When a neutral N vacancy (V_N) (next to 3 Mo and 3 W) in Mo₃N₄W in P6̄m2, No. 187 (32-atom cell, from the pure elements) is calculated with MACE-MPA-0 (machine-learned potential), the energy of formation is 1.4 eV.

We ran PBEsol on a GeRuTi(001) slab in P4/nmm, No. 129 (6.1 Å film) and found that its work function is 3.8 eV.

When Pt₃Se₅Te in R3, No. 146 is calculated with PBE+D3(BJ), the E_form is -0.4 eV/atom.

We ran vdW-DF-cx on a sheet of 1T-HfS2 in P-3m1 (4 layers) and found that its electron affinity χ is 5.4 eV.

We ran LDA on a Cu₃NiRu(110) slab in I4mm, No. 107 (7.1 Å film) and found that its work function is 5.0 eV.

We ran PBE on an orthorhombic O₃SrZr(001) slab in Pnma, No. 62 (5.8 Å film) and found that its electron affinity χ is 1.4 eV.

When AgGaMg₂S₄ in Pmn2₁, No. 31 is calculated with PET-MAD-S 1.6 (machine-learned potential), the volume is 22 Å^3/atom.

We ran PBE+D3(BJ) on a sheet of HfPt2Se6 in C2/m (1 layer) and found that its cleavage energy is 0.5 J m-2.

When hexagonal GePd₂ is calculated with PBE, the volume is 16 Å^3/atom.

When a (112̄0) thin film of AsGaInP (about 8 Å thick (on the ordered crystal's own axes)) is calculated with HSE06@PBE, the calculated minimum vertical band gap is 2.086 eV.

We ran r²SCAN on an AsCuSiZr(100) slab in P4/nmm, No. 129 (7.3 Å film) and found that its electronic DOS in a window of about ±0.2 eV centered on the Fermi energy is 0.476 states/eV per atom.

We ran HSE06 on SbScSe₂Te in R3m, No. 160 and found that its calculated energy band gap is 0.8 eV.

We ran PBEsol on MgO₄Zn₃ in Pm3̄m, No. 221 and found that its static relative permittivity is 20.

We ran MACE-MPA-0+D3(BJ) (machine-learned potential) on Mg2Cd4SeTe5 in Cm and found that its volume is 33 Å^3/atom.

Measurements on Bi2S3 (Pnma) find a volume of 25.36 Å³/atom (diffraction). When Bi₂S₃ in R3̄m, No. 166 is calculated with PET-OMAD-S+D3(BJ) (machine-learned potential), the volume is 24 Å^3/atom.

When Cs3P2BrCl8 in C2/m is calculated with PBEsol, the E_form is -1.3 eV/atom.